Q: What does r²SCAN give for Ge substituting for Sb in YGa2Sb (P4/mmm) (1 in 8)?
A: The energy of substitution is 0.18 eV.

Q: What does r²SCAN give for Fe15 Pd1 (Pm-3m)?
A: The a-axis lattice constant is 5.765 Å.

Q: What does r²SCAN give for Au substituting for Ni in HfCoNi4 (F-43m) (1 in 16)?
A: The average DOS within approximately ±0.4 eV of the Fermi level is 0.748 states/eV per atom, the spin polarisation near the Fermi level is -36.16 %, the total magnetic moment per cell is 9.747 μ_B and the maximum local spin moment is 1.852 μ_B.

Q: What does r2SCAN+SOC give for a (110) slab of Pt1 Ru2 Ti3 (P4/mmm) (8.8 Å film)?
A: The computed band gap is 0.00 eV.

Task: estimate the r²SCAN result for the (10-10) surface of PdFeTe2 (P-3m1) (10.3 Å film).
Answer: net magnetic moment μ 0.79 μB/atom

Q: What does r²SCAN give for neutral V_Hf (3-fold site) in Hf2 N3 Zr2 (R3m) (28-atom cell)?
A: The average DOS within approximately ±0.4 eV of the Fermi level is 0.383 states/eV per atom.

Task: estimate the HSE06 result for In substituting for Cd (next to 3 S and 1 Te) in MgCd2STe2 (P3m1) (1 in 8) (remark: doubtful).
Answer: computed largest spacing between adjacent energy levels near the Fermi level 0.383 eV, total magnetic moment per cell 0.500 μ_B and maximum local spin moment 0.148 μ_B

Q: What does PBEsol give for silver indium diselenide (R-3m)?
A: The average DOS within approximately ±0.4 eV of the Fermi level is 0.350 states/eV per atom.

Q: What does r²SCAN give for Cl substituting for S in a sheet of Mg2Ga2S2Se3 (12.5% Cl) (remark: doubtful: the k-mesh, or the interpolation on it, may be too coarse)?
A: The workfunction is 3.74 eV.

In experiments on Ge1 Ni1 Sc1 (Pnma), a = 6.454, b = 4.071, c = 7.068 Å (powder X-ray diffraction, on the paper's own axes).
Task: estimate the r²SCAN result for Ge1 Ni1 Sc1 (Pnma).
Answer: a-axis lattice constant 6.475 Å, lattice parameter b 4.066 Å, unit cell dimension c 7.033 Å, crystal density 6.324 g cm⁻³, average nearest-neighbor distance 2.507 Å and shortest interatomic contact 2.368 Å

Experimentally, SnTe (phase not stated) has a band gap of 0.3 eV (4.2 K, direct, band order inverted at L).
Q: What does HSE06 give for tin(II) telluride (Pnma)?
A: The computed band gap is 0.50 eV.

Task: estimate the mBEEF result for neutral V_Ta in Fe4 Hf1 Ta1 (F-43m) (24-atom cell).
Answer: average DOS within approximately ±0.4 eV of the Fermi level 0.668 states/eV per atom, spin polarisation near the Fermi level -16.75 % and maximum local spin moment 2.394 μ_B

Task: estimate the r2SCAN+rVV10 result for Zr_Hf in Hf4 In1 Sn1 (P4/mcc) (1 in 16) (remark: doubtful: it includes the strain energy of another functional's geometry).
Answer: energy of substitution -0.22 eV

Task: estimate the PET-OMAD-S (machine-learned potential) result for As1 Pd1 Y1 (Pnma).
Answer: bulk elastic modulus 110 GPa

Q: What does r²SCAN give for neutral Al_i in Al2 La1 Si2 (P-3m1) (45-atom cell, from the pure elements)?
A: The formation enthalpy is 0.92 eV.

Task: estimate the PBEsol+DMFT result for a (001) slab of Ni5 Pt2 (C2/m) (5.7 Å film).
Answer: largest persistent d-electron local moment in the paramagnet 0.762 μ_B, largest instantaneous d-shell magnetic moment 1.062 μ_B and m*/m_band 3.105

Task: estimate the mBEEF result for C1 Cr1 N4 Ti4 (R-3m).
Answer: average DOS within approximately ±0.4 eV of the Fermi level 0.353 states/eV per atom, spin polarisation near the Fermi level -15.21 % and maximum local spin moment 2.599 μ_B

Q: What does HSE03 give for a (10-10) slab of Hf1 Mg1 N2 (R-3m) (3.7 Å film)?
A: The computed lowest direct bandgap is 1.522 eV.

Q: What does PBEsol give for a (11-20) slab of Al1 As1 Ga1 Sb1 (R3m) (6.3 Å film)?
A: The E_vac − E_VBM is 4.98 eV.

Measurements on Sr3Fe3Si2SbO14 (P321) find an ordered moment of 4.31 μB (for Fe, 1.8 K, neutron powder diffraction).
Q: What does BEEF-vdW give for Sr3Fe3Si2SbO14 (P321) (remark: not the ground state)?
A: The maximum local spin moment is 3.950 μ_B.

Task: estimate the SevenNet-l3i5 (machine-learned potential) result for Ge2 Pd1 Zr2 (P4/mbm).
Answer: average volume per atom 18.3 Å3/atom

Task: estimate the PBEsol result for Ba6 Hg2 In3 Zn1 (Immm).
Answer: average volume per atom 35.0 Å3/atom

Q: What does PBEsol give for neutral C_i in Ga1 Nb6 Pd1 (Pm-3) (32-atom cell, from the pure elements)?
A: The formation enthalpy is 0.97 eV.

Q: What does r²SCAN give for CuIrS2 (P21/m)?
A: The bulk elastic modulus is 112 GPa.